DFT results

r²SCAN run on Hf2WMoN4 in C2/m finished: lattice constant a = 12.67 Å, lattice constant b = 2.942 Å, lattice constant c = 5.098 Å, density = 13.22 g/cm³, mean distance to the nearest neighbour = 2.217 Å, β of the conventional cell = 113.7 °
PBE+D3(BJ) run on HfPtS4 in P2/m, ε_biax = +0.8% in the (100) plane finished: lattice constant a = 5.595 Å, lattice constant b = 3.618 Å, lattice constant c = 5.909 Å, density = 6.971 g/cm³, mean distance to the nearest neighbour = 2.445 Å, shortest distance from Pt to its first shell of neighbours = 2.419 Å
PET-MAD-S 1.6 (machine-learned potential) run on Y6ScInN8 in C2/m, +1.2% uniaxial strain along [001] finished: energy relative to the unstrained cell = 1.697 meV/atom, uniaxial stress, positive in tension = 3.141 GPa
PBE+D3(BJ) run on Ga4TeSeS2 in P3m1 finished: volume = 24.1 Å³/atom
PBE0@PBE run on ordered Rb0.5Li0.5TaO3 in Amm2 finished: computed smallest direct gap = 5.350 eV
PBEsol run on scandium nitride in Fm-3m, under uniaxial strain of +1% in the [111] direction finished: density of states within about 0.2 eV of the Fermi level = 0.030 states/eV per atom, energy relative to the unstrained cell = 1.302 meV/atom, uniaxial stress, positive in tension = 4.025 GPa
PBEsol run on GeSi15 in Amm2, -1.6% biaxial strain in the (010) plane finished: lattice constant a = 3.800 Å, lattice constant b = 7.792 Å, lattice constant c = 21.43 Å, density = 2.585 g/cm³, mean distance to the nearest neighbour = 2.335 Å, shortest distance from Si to its first shell of neighbours = 2.330 Å
r²SCAN run on sodium stannate in Cmcm finished: computed band gap = 2.52 eV; vs lab value: Na2SnO3 (C2/c): band gap = 4.2 eV (powder, diffuse reflectance at room temperature)
PBE run on MnTa2O6 in P42/mnm, on the lattice of MgTa2O6 finished: largest spin moment on one atom = 4.728 μB
MACE-MPA-0 (machine-learned potential) run on Cd2HgF6 in P-3m1, ε_biax = +3% in the (0001) plane finished: energy relative to the unstrained cell = 4.734 meV/atom, mean in-plane stress, positive in tension = 1.707 GPa
PET-OMat-S (machine-learned potential) run on CaMgH4 in P2_1/m, -2.25% biaxial strain in (010), no Poisson relaxation finished: energy relative to the unstrained cell = 3.322 meV/atom, mean in-plane stress, positive in tension = -2.297 GPa
LDA run on Ge2SbAlS5 in P3m1, at 1 GPa finished: volume = 19.0 Å³/atom
PBE+U run on GdMnP in P-62m finished: lattice constant a = 6.927 Å, lattice constant c = 3.930 Å
PBE run on Cd5Se4Te in I-4m2 finished: volume = 31.0 Å³/atom
PBE run on InGaP2 in P-4m2, on the lattice of InGaAs2 finished: shear modulus (Hill average) = 32.20 GPa, Young's modulus (Hill average) = 71.82 GPa, elastic constant C11 = 78.29 GPa, elastic constant C12 = 1.46 GPa, elastic constant C13 = 13.69 GPa, elastic constant C33 = 65.69 GPa
PBE run on cesium strontium bromide in P1, at 4 gigapascals finished: lattice constant a = 5.708 Å, lattice constant b = 5.708 Å, lattice constant c = 5.708 Å, density = 4.109 g/cm³, mean distance to the nearest neighbour = 3.086 Å, shortest distance from Sr to its first shell of neighbours = 2.854 Å
GFN1-xTB (tight binding) run on germanium in P4_32_12, under uniaxial strain of -1.2% in the [110] direction finished: lowest optical phonon at the zone centre (negative if imaginary) = 52.18 cm⁻¹
PBE run on ZnSeO4 in F-43m (remark: doubtful) finished: density of states within about 0.2 eV of the Fermi level = 0.589 states/eV per atom
PBE run on layered LCO finished: elastic constant C33 = 214.6 GPa, elastic constant C44 = 62.95 GPa, Poisson's ratio (Hill average) = 0.247, longitudinal speed of sound in a polycrystal = 7.327 km/s, transverse speed of sound in a polycrystal = 4.247 km/s, elastic Debye temperature = 694.2 K; vs lab value: Poisson's ratio = 0.24 (pulse-echo ultrasound), longitudinal speed of sound = 6.961 km/s (polycrystal, 95% dense, ultrasonic pulse-echo), transverse speed of sound = 4.088 km/s (polycrystal, 95% dense, ultrasonic pulse-echo)
PBEsol run on ordered In0.5Al0.5P0.5As0.5 in P3m1 finished: volume = 24.1 Å³/atom
PET-MAD-S 1.6 (machine-learned potential) run on Hg3SSeTe in P3m1 finished: shear modulus (Hill average) = 13.04 GPa, Young's modulus (Hill average) = 35.60 GPa, elastic constant C11 = 65.88 GPa, elastic constant C12 = 33.61 GPa, elastic constant C13 = 30.64 GPa, elastic constant C33 = 75.90 GPa
HSE06 run on tin dioxide in R32 finished: computed band gap = 3.72 eV; vs lab value: SnO2 (rutile, P42/mnm): band gap = 3.8 eV (powder, UV-vis-NIR diffuse reflectance)
PBE run on InAgO in P-42m finished: density of states within about 0.4 eV of the Fermi level = 0.213 states/eV per atom
PBE run on strontium stannate in R-3, constrained to the CdSnO3 lattice finished: mean electron mass = 0.36 m_e
PBEsol run on La2RuAlO6 in P4/mmm, at 2.5 gigapascals finished: computed band gap = 0.00 eV
optB88-vdW run on IrRhCo2 in Cm, +2% [010] uniaxial strain, lateral dimensions fixed finished: net moment = 0.63 μB/atom
MACE-MPA-0 (machine-learned potential) run on Ga3Al2N2As3 in R3m finished: elastic constant C44 = 31.50 GPa
PBE+D3(BJ) run on HfZrSnSe6 in P3m1 finished: energy of formation = -1.01 eV/atom
PBEsol run on ScIn2AlO6 in R3, +2% uniaxial strain along [0001] finished: energy relative to the unstrained cell = 2.538 meV/atom, uniaxial stress, positive in tension = 3.982 GPa
PBEsol run on ordered GaP0.4As0.2Sb0.4 in Cm finished: lattice constant a = 13.46 Å, lattice constant b = 4.070 Å, lattice constant c = 9.943 Å, density = 5.109 g/cm³, mean distance to the nearest neighbour = 2.431 Å, β of the conventional cell = 119.5 °
HSE06@PBE run on ordered In0.5Ga0.5O, free-standing 2D crystal finished: computed band gap = 1.40 eV
LDA run on TiMo2Si6 in C222 finished: energy of formation = -0.61 eV/atom